{"formula": "Sn3Si", "sg": "P-4m2", "xc": "DFT-PBE", "average volume per atom [Å³ per atom]": 32}
{"formula": "InGaTe2", "sg": "P-6m2", "xc": "PBE+D3", "average volume per atom [Å³ per atom]": 34}
{"formula": "ReSTe", "sg": "R3m", "case": "pressure: 2 GPa", "experimental value": "ReSTe (F-43m) at ambient pressure: volume = 21.11 Å³/atom (296 K, diffraction)", "xc": "PBE+D3(BJ)", "average volume per atom [Å³ per atom]": 19}
{"formula": "Sc3Ga2N5", "sg": "C2/m", "xc": "MACE-MPA-0+D3(BJ) (machine-learned potential)", "average volume per atom [Å³ per atom]": 11}
{"formula": "ZrMoN2", "sg": "P-6m2", "xc": "optB88-vdW", "average volume per atom [Å³ per atom]": 13}
{"formula": "HfZr3O8", "sg": "Pmm2", "case": "-0.8% biaxial strain in the (100) plane", "xc": "PET-MAD-S 1.6+D3(BJ) (machine-learned potential)", "average volume per atom [Å³ per atom]": 11}
{"formula": "LiCoPO4", "sg": "I-4", "experimental value": "LiCoPO4 (Pnma): volume = 10.12 Å³/atom (298 K, diffraction)", "xc": "rev-vdW-DF2", "average volume per atom [Å³ per atom]": 12}
{"formula": "In3AlN4", "sg": "C2/m", "xc": "DFT-PBEsol", "average volume per atom [Å³ per atom]": 12}
{"formula": "HfZr2TaSi4", "sg": "Pmmm", "xc": "DFT-PBE", "average volume per atom [Å³ per atom]": 17}
{"formula": "stannite-type Cu2ZnSnS4", "experimental value": "Cu2ZnSnS4 (I-4): volume = 20.02 Å³/atom (293 K, diffraction)", "xc": "DFT-PBEsol", "average volume per atom [Å³ per atom]": 19}
{"formula": "SnGeO4", "sg": "Cmmm", "xc": "DFT (r2SCAN)", "average volume per atom [Å³ per atom]": 11}
{"formula": "TaVO5", "sg": "I4mm", "case": "at 8 GPa", "experimental value": "TaVO5 (Pnma) at ambient pressure: volume = 16.19 Å³/atom (diffraction)", "xc": "DFT-PBEsol", "average volume per atom [Å³ per atom]": 16}
{"formula": "Ni5AuZn6", "sg": "Pmmm", "case": "(100) in-plane biaxial strain of +2%", "xc": "DFT-PBE", "average volume per atom [Å³ per atom]": 13}
{"formula": "MgZn2O3", "sg": "Imm2", "case": "(001) in-plane biaxial strain of +0.8%", "xc": "DFT-PBEsol", "average volume per atom [Å³ per atom]": 12}
{"formula": "fluorite-type CoSi2", "sg": "Fm-3m", "experimental value": "volume = 12.87 Å³/atom (diffraction)", "xc": "GFN1-xTB (tight binding)", "average volume per atom [Å³ per atom]": 14}
{"formula": "Au2AgSn", "sg": "P-6m2", "case": "(0001) in-plane biaxial strain of -2%", "xc": "PET-OMAD-S (machine-learned potential)", "average volume per atom [Å³ per atom]": 21}
{"formula": "PbMgSSe", "sg": "P3m1", "xc": "DFT-PBEsol", "average volume per atom [Å³ per atom]": 30}
{"formula": "Y2PTe2O", "sg": "P-3m1", "xc": "DFT-PBE", "average volume per atom [Å³ per atom]": 22}
{"formula": "La2Ni8AlGa", "sg": "P-6m2", "xc": "DFT (r2SCAN)", "average volume per atom [Å³ per atom]": 15}
{"formula": "Cu3HgC", "sg": "Pm-3m", "case": "-2.4% biaxial strain in the (001) plane", "xc": "MACE-MPA-0 (machine-learned potential)", "average volume per atom [Å³ per atom]": 12}
{"formula": "BiSbSe2Te", "sg": "R3m", "xc": "PET-OMAD-S+D3(BJ) (machine-learned potential)", "average volume per atom [Å³ per atom]": 27}
{"formula": "BaCu2O2", "sg": "I41/amd", "experimental value": "volume = 16.48 Å³/atom (diffraction)", "xc": "DFT (r2SCAN)", "average volume per atom [Å³ per atom]": 16}
{"formula": "CdSnAs2", "sg": "P-4m2", "xc": "PET-OMat-S (machine-learned potential)", "average volume per atom [Å³ per atom]": 30}
{"formula": "KBiZr2O6", "sg": "Pmm2", "xc": "SevenNet-0 (machine-learned potential)", "average volume per atom [Å³ per atom]": 15}